Crystal & Space group & measured & Method & Remark & Result \\
\hline
tetragonal Ca2Cd2Mg & I4/mmm & - & r²SCAN, from the optical spectrum & - & plasma frequency of the conduction electrons 4.68 eV \\
monoclinic Na2Ti2O4(OH)2·H2O & P2 & - & r²SCAN+rVV10 & - & D_calc 3.01 g cm⁻³; decomposition energy (negative if stable) 49 meV atom⁻¹; cohesive energy 4.92 eV/atom \\
poyarkovite (ClHg3O) & - & volume = 22.50 Å³/atom (diffraction) & r2SCAN meta-GGA & - & mean atomic volume 23.3 A^3/atom \\
tetragonal In5Ti2 & P4/mbm & - & r²SCAN, from the Fermi surface & - & directionally averaged Drude plasma energy 2.26 eV \\
LiAg2Ge & Fm-3m & - & DFT (PBEsol) & - & logarithmic average phonon frequency ω_log 9.2 meV; defect-free London length λL 36 nm; clean-limit coherence length 3465 nm; twice the first moment of the Eliashberg function α²F(ω) 93 meV² \\
hexagonal potassium borohydride (KBH4) & P6_3mc & KBH4 (Fm-3m): highest zone-centre phonon = 2312 cm⁻¹ (powder, 295 K, Raman) & r2SCAN meta-GGA & without LO-TO splitting & highest optical phonon frequency at Γ 2409 1/cm \\
trigonal BaCoH7Mg2 & P3m1 & - & r²SCAN+rVV10 & - & D_calc 3.44 g cm⁻³; cohesive energy 2.81 eV/atom; DOS at the Fermi level 0.129 per eV per atom \\
cubic AlF6KRb2 & Fm-3m & - & r2SCAN meta-GGA & - & maximum zone-center phonon frequency without the nonanalytic correction 579 1/cm; ν (strongest IR line) 579 1/cm; strongest IR peak intensity normalized to the sum of all IR intensities 67 %; integrated intensity of the strongest infrared band 1427 km/mol per formula unit; ΣI_IR/V (all modes) 13.21 km/mol per Å³ \\
LiSc3O4 & Pm-3m & - & r2SCAN meta-GGA & - & computed VBM–CBM gap 0.00 eV \\
CsInCl4 & P42/nmc & - & optB86b-vdW & - & mean atomic volume 36.8 A^3/atom \\
monoclinic CrF8Sr & P2/m & - & r²SCAN+rVV10 & - & computed VBM–CBM gap 0.00 eV \\
trigonal As2Hg3O6 & P-31m & - & r2SCAN meta-GGA & - & net spin moment 0.00 μB/atom \\